Calculated properties

1. CsCl-type cesium iodide, at 0.5 GPa: r2SCAN volume 47.3 Å^3/atom; vs expt.: CsI (Pm-3m) at ambient pressure: volume = 47.62 Å³/atom (diffraction)
2. tungsten trioxide in Pbcm, +0.75% [100] uniaxial strain: PET-OMat-S (machine-learned potential) (remark: doubtful) volume 14.4 Å^3/atom; vs expt.: unstrained WO3 (P21/c): volume = 13.24 Å³/atom (diffraction)
3. bcc tungsten: EAM (force field) volume 15.8 Å^3/atom; vs expt.: volume = 15.85 Å³/atom (298 K, diffraction)
4. In2Al2P3As in P-4m2: PBEsol volume 23.4 Å^3/atom
5. ZnInGaSe₂STe in P1: PBEsol volume 26.1 Å^3/atom
6. BaSe₂Te in Cc: PBEsol volume 35.1 Å^3/atom
7. Ca₄AsSbO in I4mm, +0.8% equibiaxial strain in (100): PBEsol+D3 volume 23.5 Å^3/atom
8. AuAlSiSe₄ in I4̄: PET-OMat-S (machine-learned potential) volume 25.0 Å^3/atom
9. ScIrCoAl in I4̄m2: PET-OMat-S (machine-learned potential) volume 14.4 Å^3/atom
10. ordered ZrTiSi₀.₇₅Ge₀.₂₅ in I4mm: r2SCAN volume 17.7 Å^3/atom
11. YTiWIr₂ in I4̄m2: PET-OMat-S (machine-learned potential) volume 19.6 Å^3/atom
12. Ba₂O₂Te in C2/m: rev-vdW-DF2 volume 25.7 Å^3/atom